{"formula": "InN4Sc2Y", "sg": "R-3m, rhombohedral", "xc": "PET-MAD-S 1.6+D3(BJ) (machine-learned potential)", "remark": "without LO-TO splitting", "maximum zone-center phonon frequency (no LO-TO splitting) [cm⁻¹]": 661}
{"formula": "GeSb2Se4", "sg": "I-4m2, tetragonal", "xc": "rev-vdW-DF2", "a-axis lattice constant [Å]": 5.714, "lattice parameter c [Å]": 11.25, "density ρ [g/cm3]": 5.714, "mean nearest-neighbour (NN) spacing [Å]": 2.822, "minimum nearest-neighbour distance for Ge [Å]": 2.780}
{"formula": "L12 TiPd3", "sg": "Pm-3m", "case": "on the lattice of TiZn3", "xc": "WC", "lowest q = 0 optical phonon frequency ν_opt (minus sign if imaginary) [cm⁻¹]": 140.1}
{"formula": "BiSbTe3", "case": "atomically thin sheet, +1.5% equibiaxial in-plane strain", "xc": "DFT (r2SCAN)", "remark": "doubtful", "EA [eV]": 4.6}
{"formula": "MgZnO2", "sg": "P3m1", "case": "+1.6% uniaxial strain along [0001]", "observed": "Mg0.5Zn0.5O (alloy): band gap 4.5 eV (film, metastable solid solution)", "xc": "GW (G0W0@PBE)", "calculated band gap [eV]": 3.4}
{"formula": "HfO6Pb2Ti", "sg": "P4/mmm, tetragonal", "xc": "DFT (PBE)", "remark": "without LO-TO splitting", "maximum zone-center phonon frequency (no LO-TO splitting) [cm⁻¹]": 771}
{"formula": "KCoO2", "sg": "Cmme", "case": "+2% biaxial strain in the (110) plane", "xc": "LDA+U", "maximum atom-resolved spin moment [μB]": 2.874}
{"formula": "Hf2O6RbY", "sg": "P4/mmm, tetragonal", "xc": "HSE06@PBE", "calculated Eg (direct) [eV]": 5.174}
{"formula": "MgS", "sg": "P6_3mc, hexagonal", "observed": "MgS (Fm-3m): volume 17.61 Å³/atom (diffraction)", "xc": "DFT (PBE)", "volume per atom [Å^3/atom]": 23}
{"formula": "hexagonal diamond Si", "sg": "P6_3/mmc, hexagonal", "observed": "Si (Fd-3m): volume 20.02 Å³/atom (300 K, diffraction)", "xc": "rSCAN", "volume per atom [Å^3/atom]": 20}
{"formula": "O8ScSi2Ta", "sg": "I-4m2, tetragonal", "xc": "SevenNet-l3i5 (machine-learned potential)", "lowest q = 0 optical phonon frequency ν_opt (minus sign if imaginary) [cm⁻¹]": 137.3}
{"formula": "NaNbS2", "sg": "P63/mmc", "case": "+1.5% biaxial strain in the (11-20) plane", "observed": "unstrained NaNbS2 (P63/mmc): a = 3.366, c = 14.52 Å (diffraction)", "xc": "DFT (PBEsol)", "a-axis lattice constant [Å]": 3.407, "lattice parameter c [Å]": 14.40, "density ρ [g/cm3]": 4.179, "mean nearest-neighbour (NN) spacing [Å]": 2.575, "shortest Nb nearest-neighbour distance [Å]": 2.488, "d_max from Nb to its first coordination shell [Å]": 2.504}
{"formula": "Se2Zr", "sg": "P-3m1, trigonal", "case": "under uniaxial strain of +2% in the [1-100] direction", "xc": "DFT (LDA)", "remark": "without LO-TO splitting", "maximum zone-center phonon frequency (no LO-TO splitting) [cm⁻¹]": 246}
{"formula": "AsCo3Mn3P2", "sg": "P-62m, hexagonal", "case": "shear strain of +6.75% between the [1-100] and [11-20] directions", "xc": "PW91", "remark": "doubtful: it includes the strain energy of another functional's geometry", "E_strained − E_unstrained [meV atom⁻¹]": 14.37}
{"formula": "GeSn2", "sg": "I-4m2, tetragonal", "xc": "PET-OMat-S (machine-learned potential)", "lowest q = 0 optical phonon frequency ν_opt (minus sign if imaginary) [cm⁻¹]": 40.31}
{"formula": "AlNbO4", "sg": "P-4m2, tetragonal", "xc": "HSE06@PBE", "calculated band gap [eV]": 4.2}